Simulation summary

r2SCAN predicts that triclinic GeSeSnTe (P1, #1) has a calculated smallest direct gap of 0.306 eV.
Experimentally, FePS3 (C2/m) has an ordered moment of 4.52 μB (monoclinic layered, single crystal, for Fe, 2 K, single-crystal neutron diffraction). LDA gives monoclinic FePS3 (C2/m, #12) a largest spin moment on one atom of 3.309 μB.
LDA gives trigonal SSeTi (P3m1, #156) a density of states within about 0.2 eV of the Fermi level of 0.275 states/eV per atom and a mean Fermi velocity of 3.700 10⁵ m/s.
PBE+D3(BJ) predicts that VAsBr (P3m1) (-2% uniaxial strain along [1-100]) has a density of states within about 0.2 eV of the Fermi level of 0.715 states/eV per atom, a mean Fermi velocity of 2.427 10⁵ m/s, a spin polarisation near the Fermi level of 13.78 %, a largest spin moment on one atom of 0.612 μB, an energy relative to the unstrained cell of 2.279 meV/atom and a uniaxial stress, positive in tension of -1.779 GPa.